evGW@r2SCAN run on SnMgBr₆ [R3̄, No. 148], -3% (0001) biaxial strain finished: computed minimum direct band gap = 3.523 eV
HISS run on boron nitride (BN) [Fmm2, No. 42], shear strain of +4.5% between the [100] and [010] directions finished: computed minimum direct band gap = 6.713 eV [experiment: BN (hexagonal (layered), P63/mmc): smallest direct gap = 6.42 eV (film, 300 K, photocurrent excitation spectroscopy)]
SG4 run on CsInBr3 [Imm2] finished: computed minimum direct band gap = 2.678 eV
HSE06 run on zinc telluride (ZnTe) [F4̄3m, No. 216], [110] axis strained uniaxially by -1.2% finished: computed minimum direct band gap = 2.204 eV [experiment: unstrained ZnTe (F-43m): band gap = 2.26 eV (bulk)]
B1WC run on GeSi₅ [I4̄m2, No. 119], uniaxial [001] strain of -2.4%, laterally clamped finished: computed minimum direct band gap = 0.996 eV
r2SCAN run on LiNaH₄O₂BrI [Pm, No. 6] finished: computed minimum direct band gap = 4.396 eV
HSE06 run on bixbyite indium(III) oxide, (111) plane strained biaxially by +3%, remaining dimensions unchanged finished: computed minimum direct band gap = 2.236 eV [experiment: unstrained In2O3 (cubic, Ia-3): band gap = 2.8 eV (direct)]
LDA run on MgCdZn2O4 [Cmmm], +1.5% shear strain between [010] and [001] finished: computed minimum direct band gap = 0.886 eV